First-principles data

| crystal | symmetry | system | theory | remark | result | experiment |
|---|---|---|---|---|---|---|
| Sr$_2$FeCrAsO$_3$ | P4/nmm, tetragonal | at 300 kelvin | r2SCAN | - | 50% thermal conductivity accumulation frequency 60 cm-1; 90% thermal conductivity accumulation frequency 215 cm-1 | - |
| Sm$_2$OS$_2$ | P2$_1$/c, monoclinic | at 300 kelvin | r2SCAN | - | κ$_L$ along a 3.2 W/mK; lattice contribution to the b-axis thermal conductivity 4.0 W/mK; lattice part of the thermal conductivity along c 3.5 W/mK | - |
| TlV$_3$O$_6$(SeO$_3$)$_2$ | P6$_3$, hexagonal | at 600 kelvin | r²SCAN+rVV10 | - | median heat-carrier MFP 1.4 nm; median group velocity of heat-carrying phonons 1.6 km/s; median relaxation time of heat-carrying phonons 0.84 ps | - |
| Hg2SO4 | P2/c | electrons | r²SCAN with spin–orbit coupling | - | Seebeck coefficient α for a doping density of 1e+18/cm³ at 600 K -480 μV K⁻¹; Seebeck coefficient α for a doping density of 1e+19/cm³ at 600 K -285 μV K⁻¹; Seebeck coefficient α for a doping density of 1e+20/cm³ at 600 K -115 μV K⁻¹ | - |
| Ba3Si2B6O16 | P-1 | at 600 K | r2SCAN | - | median heat-carrier MFP 5.7 nm; median group velocity of heat-carrying phonons 2.7 km/s; median relaxation time of heat-carrying phonons 2.7 ps | - |
| LiHSO4 | P21/c | - | r²SCAN and r²SCAN+rVV10 | - | maximum polar LO phonon wavenumber 3068 cm-1 | - |
| hexagonal Li2O2 | P63/mmc | - | r2SCAN | - | average linear thermal expansion coefficient at 300 K 26.0 ×10⁻⁶ K⁻¹; coefficient of thermal expansion at 300 K in the full quasiharmonic approximation 30.0 ×10⁻⁶ K⁻¹; average Gruneisen parameter at 300 K 1.55; thermal pressure coefficient at 300 K 5.9 MPa/K; zero-point lattice expansion ΔV/V 2.33 % of volume; V(300 K) 8.25 Å³/atom | volume = 8.47 Å³/atom (diffraction) |
| formicaite (calcium methanoate) | - | - | HSE06 | - | clamped-ion dielectric permittivity ε(∞) 2.36; optical refractive index 1.53; birefringence Δn 0.027; reflectance in the transparent region below the gap 0.044; electronic polarizability 7.64 Å³ per formula unit | - |
| Al$_2$TiCl$_8$ | C2/c, monoclinic | - | r²SCAN+U+rVV10 | - | nearest-neighbour bond length d(Al–Cl) 2.09 Å; nearest-neighbour bond length d(Ti–Cl) 2.57 Å | - |
| PdPtF5 | C2/c | - | r2SCAN | has imaginary modes; may be too low, without LO-TO splitting | phonon cut-off frequency ν$_{max}$ 563 cm-1 | - |
| TmAgSe2 | P212121 | at 300 K | r2SCAN | - | 50% thermal conductivity accumulation frequency 21 cm-1; 90% thermal conductivity accumulation frequency 77 cm-1 | - |
| CaAlO(BO$_3$) | Ccc2, orthorhombic | at 600 kelvin | r2SCAN | - | 50% quantile of the κ$_L$-weighted phonon frequency distribution for a 100 nm grain size 75 cm-1; 90% quantile of the κ$_L$-weighted phonon frequency distribution for a 100 nm grain size 569 cm-1 | - |
| Pu2C3-type diyttrium tricarbide | - | mobile holes (h⁺) | r²SCAN with spin–orbit coupling | The undoped crystal's own electrons and holes change the coefficient by 10 μV/K or more up to 10²¹ per cm³ at 300 K, up to 10²¹ at 600 K and up to 10²¹ at 900 K, and the second set's often at heavier doping and lower temperature too. Those values, of which some even have their sign reversed, hang on the overlap, and on giving electrons and holes the same relaxation time. r2SCAN can close a real gap. HSE06 gives these bands no gap | Seebeck coefficient α for a doping density of 1e+18/cm³ at 600 K -15 μV K⁻¹; Seebeck coefficient α for a doping density of 1e+19/cm³ at 600 K -15 μV K⁻¹; Seebeck coefficient α for a doping density of 1e+20/cm³ at 600 K -12 μV K⁻¹; Seebeck coefficient α for a doping density of 1e+21/cm³ at 600 K 19 μV K⁻¹ | - |
| Mg$_4$SnGe | R$\bar{3}$m, rhombohedral | - | HSE06 with spin–orbit coupling | - | undoped Seebeck coefficient at 300 K -51 μV K⁻¹; undoped Seebeck coefficient at 600 K -71 μV K⁻¹; undoped Seebeck coefficient at 900 K -83 μV K⁻¹ | - |
| Ag2HgSiSe2S2 | C2 | - | r²SCAN with spin–orbit coupling | The undoped crystal's own electrons and holes change the coefficient by 10 μV/K or more up to 10¹⁸ per cm³ at 600 K and up to 10¹⁹ at 900 K, and the second set's often at heavier doping and lower temperature too. Those values, of which some even have their sign reversed, hang on the gap, and on giving electrons and holes the same relaxation time. r2SCAN usually makes a gap too narrow. HSE06 gives these bands a gap of 1.25 eV | ratio of electrical conductivity to relaxation time at 600 K without doping 0.012 ×10¹⁸ per Ω m s; ratio of electrical conductivity to relaxation time at 900 K without doping 0.16 ×10¹⁸ per Ω m s | - |
| Ca$_2$MgAsP | Cmc2$_1$, orthorhombic | mobile holes (h⁺) | HSE06 with spin–orbit coupling | - | Seebeck coefficient α for a doping density of 1e+18/cm³ at 300 K 519 μV K⁻¹; Seebeck coefficient α for a doping density of 1e+19/cm³ at 300 K 325 μV K⁻¹; Seebeck coefficient α for a doping density of 1e+20/cm³ at 300 K 156 μV K⁻¹; Seebeck coefficient α for a doping density of 1e+21/cm³ at 300 K 58 μV K⁻¹ | - |
| Bi$_2$Si$_3$O$_9$ | P6$_3$/m, hexagonal | mobile holes (h⁺) | HSE06 with spin–orbit coupling | - | Seebeck coefficient α for a doping density of 1e+18/cm³ at 300 K 577 μV K⁻¹; Seebeck coefficient α for a doping density of 1e+19/cm³ at 300 K 380 μV K⁻¹; Seebeck coefficient α for a doping density of 1e+20/cm³ at 300 K 192 μV K⁻¹; Seebeck coefficient α for a doping density of 1e+21/cm³ at 300 K 65 μV K⁻¹ | - |
| InMoO$_4$ | P2$_1$/c, monoclinic | at 600 kelvin | r²SCAN+U | - | κ$_L$ ∥ a (within one 100 nm grain) 2.0 W/mK; intragranular κ$_{lat}$ along the b axis (grain size 100 nm) 3.0 W/mK; lattice contribution to the thermal conductivity along c within one grain of size 100 nm 2.6 W/mK | - |
| tungstyl chloride (WO$_2$Cl$_2$) | Pmc2$_1$, orthorhombic | mobile holes (h⁺) | HSE06 with spin–orbit coupling | - | Seebeck coefficient α for a doping density of 1e+18/cm³ at 600 K 812 μV K⁻¹; Seebeck coefficient α for a doping density of 1e+19/cm³ at 600 K 614 μV K⁻¹; Seebeck coefficient α for a doping density of 1e+20/cm³ at 600 K 416 μV K⁻¹; Seebeck coefficient α for a doping density of 1e+21/cm³ at 600 K 225 μV K⁻¹ | - |
| FeInCrF$_6$ | C2, monoclinic | - | r²SCAN+U | has imaginary modes; without LO-TO splitting | highest Γ-point phonon frequency 511 cm-1 | - |
| BaNdInO$_4$ | P2$_1$/c, monoclinic | at 300 kelvin | r2SCAN | - | κ$_L$ along a 2.0 W/mK; lattice contribution to the b-axis thermal conductivity 2.3 W/mK; lattice part of the thermal conductivity along c 1.8 W/mK | - |
| Ba$_3$Ag$_2$S$_4$ | C2/m, monoclinic | - | r²SCAN+rVV10 and r²SCAN | - | wavenumber ν̃ of the most intense IR line 139 cm-1; absolute infrared intensity of the most intense band 715 km/mol; sum of IR intensities 2898 km/mol; maximum polar LO phonon wavenumber 270 cm-1 | - |
| LaP7 | P21/c | electrons | HSE06 with spin–orbit coupling | - | Seebeck coefficient α for a doping density of 1e+18/cm³ at 300 K -544 μV K⁻¹; Seebeck coefficient α for a doping density of 1e+19/cm³ at 300 K -346 μV K⁻¹; Seebeck coefficient α for a doping density of 1e+20/cm³ at 300 K -155 μV K⁻¹; Seebeck coefficient α for a doping density of 1e+21/cm³ at 300 K -41 μV K⁻¹ | - |
| Ni2ZrSb | P63/mmc | - | r2SCAN | - | avg. on-site spring constant k of Ni 99 N/m; avg. on-site spring constant k of Zr 132 N/m; avg. on-site spring constant k of Sb 183 N/m | - |